DFT results

[r2SCAN+D3(BJ)] GeF4 (I-43m), at 3 GPa: calculated smallest direct gap = 6.547 eV
[PET-MAD-S 1.6 (machine-learned potential)] CdHg5S2Se4 (P1), +0.5% biaxial strain in the (001) plane: volume = 28.5 Å³ per atom
[HSE06+D3] sulfurous anhydride (SO₂) (P2₁) (remark: without LO-TO splitting): highest zone-center phonon frequency = 1354 cm⁻¹ [observed: SO2 (Aea2): highest zone-centre phonon 1322 cm⁻¹ (infrared absorption)]
[DFT (r2SCAN)] AlAu₂NaF₆ (R3̄), at the lattice parameters of NaAg₂AlF₆: lowest optical phonon at the zone centre (negative if imaginary) = -45.93 cm⁻¹, mean electronic relative permittivity = 3.098, long-wavelength refractive index (mean over directions) = 1.760
[rigid-ion Morse (force field)] magnesium monoxide (MgO), uniaxial strain ε = +1.5% along [111]: volume = 9.6 Å³ per atom [observed: unstrained MgO (Fm-3m): volume 9.34 Å³/atom (diffraction)]
[DD-r2SCANH] silver thioaluminate (AgAlS₂) (R3̄m): calculated band gap = 2.95 eV [observed: AgAlS2 (chalcopyrite, I-42d): band gap 3.13 eV]
[HISS] AgCoTe₄ (P2/m) (remark: without LO-TO splitting): highest zone-center phonon frequency = 263 cm⁻¹
[PET-OMat-S (machine-learned potential)] CdRu₂Hf (P4/mmm) (remark: without LO-TO splitting): highest zone-center phonon frequency = 228 cm⁻¹
[HSE06+D3(BJ)] SnAu₂Te₃ (Cmc2₁) (remark: doubtful: the cells may differ in a second way, such as a distortion that only some of them made, so their differences needn't come from the stated change; without LO-TO splitting): highest zone-center phonon frequency = 205 cm⁻¹
[DFT (PBEsol)] Au₂Na₄PSb (Amm2): lowest optical phonon at the zone centre (negative if imaginary) = 41.80 cm⁻¹
[r2SCAN+rVV10] MnTeF (P3m1), at the lattice parameters of MnSeF: density of states within about 0.2 eV of the Fermi level = 0.261 states/eV per atom, mean Fermi velocity = 7.193 10⁵ m/s, spin polarisation near the Fermi level = 33.21 %, largest spin moment on one atom = 4.120 μB
[N12] AlCuPdIr (F4̄3m): lowest optical phonon at the zone centre (negative if imaginary) = 146.5 cm⁻¹
[DFT (PBEsol)] SrSb₂SnO₆ (R3), uniaxial strain ε = +3% along [0001]: lattice constant a = 6.010 Å, lattice constant c = 16.72 Å, density = 5.199 g/cm³, mean distance to the nearest neighbour = 2.060 Å, shortest distance from O to its first shell of neighbours = 1.997 Å, longest distance from O to its first shell of neighbours = 2.346 Å
[r2SCAN+SOC] AlGa₂InN₂As₂ (Pm), under 4 GPa: calculated band gap = 0.00 eV
[hybrid DFT (HSE06)] Ga₂Hf₅C₃ (R3̄m), under 4 GPa: calculated band gap = 0.00 eV
[PET-OMat-S (machine-learned potential)] SnTi (P6₃/mmc): lowest optical phonon at the zone centre (negative if imaginary) = 121.1 cm⁻¹
[DFT (LDA)] Al₂SbAs (P4/mmm), uniaxial strain ε = -1.2% along [110] (remark: doubtful): mean Fermi velocity = 6.237 10⁵ m/s
[DFT (r2SCAN)] InAlN2 (P3m1), +1% biaxial strain in the (11-20) plane, other dimensions held: energy relative to the unstrained cell = 3.102 meV/atom, mean in-plane stress, positive in tension = 3.976 GPa
[hybrid DFT (HSE06)] Zn₂CdSrSi₂ (P3̄m1): lowest optical phonon at the zone centre (negative if imaginary) = 71.19 cm⁻¹
[DFT (PBEsol)] InAu₂Ta₂ (I4/mmm), at the lattice parameters of Ta₂Rh₂In: resistivity times mean free path, ρλ (along c) = 15.04 10⁻¹⁶ Ω m²
[HSE06+D3] GaSeCl (P2₁/m), at the lattice parameters of GaSCl (remark: without LO-TO splitting): highest zone-center phonon frequency = 432 cm⁻¹
[DFT (PBEsol)] ZnSrBa₂ (P4mm): elastic Debye temperature = 147.2 K
[DFT (PBEsol)] Mg4SSe2Te (R3m): calculated band gap = 1.39 eV
[vdW-DF-cx] Rb₄HCl₂Br (P2/m): formation energy = -1.84 eV per atom
[PET-OMat-S (machine-learned potential)] Hg₂Cd₃Te₅ (I4̄m2) (remark: without LO-TO splitting): highest zone-center phonon frequency = 144 cm⁻¹
[GW (G0W0 from PBE)] Cs2ZnGeTe4 (I-42m), on the lattice of Cs2ZnSnTe4: calculated smallest direct gap = 2.283 eV
[rVV10] AuPd (C2/m): density of states within about 0.2 eV of the Fermi level = 0.883 states/eV per atom, mean Fermi velocity = 3.283 10⁵ m/s
[r2SCAN-L] Sc₆O (P3̄1m), -4.5% strain along [0001], no Poisson relaxation: density of states within about 0.2 eV of the Fermi level = 1.373 states/eV per atom, energy relative to the unstrained cell = 20.94 meV/atom, uniaxial stress, positive in tension = -6.779 GPa
[DFT (r2SCAN)] GaAl₂P₃ (R3): lattice constant a = 6.683 Å, lattice constant c = 19.05 Å, density = 2.928 g/cm³, mean distance to the nearest neighbour = 2.366 Å
[MS1] Al₄Cu₂Ru (I4/mmm): density of states within about 0.2 eV of the Fermi level = 0.473 states/eV per atom
[hybrid DFT (HSE06)] boron monophosphide (BP) (R3̄m): calculated band gap = 1.51 eV [observed: BP (phase not stated): band gap 2.1 eV (indirect, approximate)]
[DFT (LDA)] palladium monosilicide (PdSi) (Pm3̄m) (remark: without LO-TO splitting): highest zone-center phonon frequency = 164 cm⁻¹